Calculated properties

When Lu2S2Te (#71) is calculated with TASK (remark: doubtful), the mean electron effective mass is 0.66 m_e.
When Rb2CaPbO4 (#10) is calculated with SevenNet-l3i5 (machine-learned potential), the volume is 18 Å³/atom.
We ran HSE06 on MgSc2HfO6 (#146) and found that its formation energy is -3.5 eV/atom.
We ran PBEsol on ordered GaP0.8Sb0.2 (#44) (ε_biax = +1% in the (100) plane) and found that its volume is 22 Å³/atom.
We ran r²SCAN on NbRh (#10) (at 9 GPa) (remark: without LO-TO splitting) and found that its highest zone-center phonon frequency is 228 cm-1.
When CaMgLuWO6 (#8) (with the lattice vectors of CaMgScWO6) is calculated with PBEsol (remark: without LO-TO splitting), the highest zone-center phonon frequency is 824 cm-1.
We ran r²SCAN on Te (tellurium) (#152) (uniaxial strain ∥ [0001]: +0.5%) and found that its volume is 36 Å³/atom. Measurements on unstrained Te (P3121) find a volume of 34.00 Å³/atom (diffraction).
We ran r²SCAN on Be2CdZn2S5 (#160) (ε_biax = +1% in the (11-20) plane) and found that its computed band gap is 2.5 eV.
We ran PBEsol+DMFT on Nb3RuCN2 (Imm2) and found that its computed band gap is 0.0 eV.
We ran HSE06 on Mo2Ru4RhAl (#166) and found that its volume is 14 Å³/atom.
When RbSrH2F (P4/mmm) is calculated with WC, the mean electron effective mass is 0.45 m_e.
We ran PBEsol on Ti3Mo2Zn (#123) (remark: without LO-TO splitting) and found that its highest zone-center phonon frequency is 286 cm-1.
When Ti5Ag (#65) is calculated with PBEsol, the lowest optical phonon at the zone centre (negative if imaginary) is 109.5 cm⁻¹.
We ran r²SCAN on Sc2SrSnO6 (#146) (with the lattice vectors of Sc2CaSnO6) and found that its lowest optical phonon at the zone centre (negative if imaginary) is 125.7 cm⁻¹, its mean electronic relative permittivity is 4.077, its long-wavelength refractive index (mean over directions) is 2.019 and its birefringence (extraordinary less ordinary index) is -0.059.
We ran HISS on ordered In0.4Ga0.2Al0.4N (#119) and found that its computed smallest direct gap is 2.916 eV.
When ordered InP0.6As0.4 (#5) is calculated with MACE-MPA-0 (machine-learned potential), the lowest optical phonon at the zone centre (negative if imaginary) is 67.27 cm⁻¹.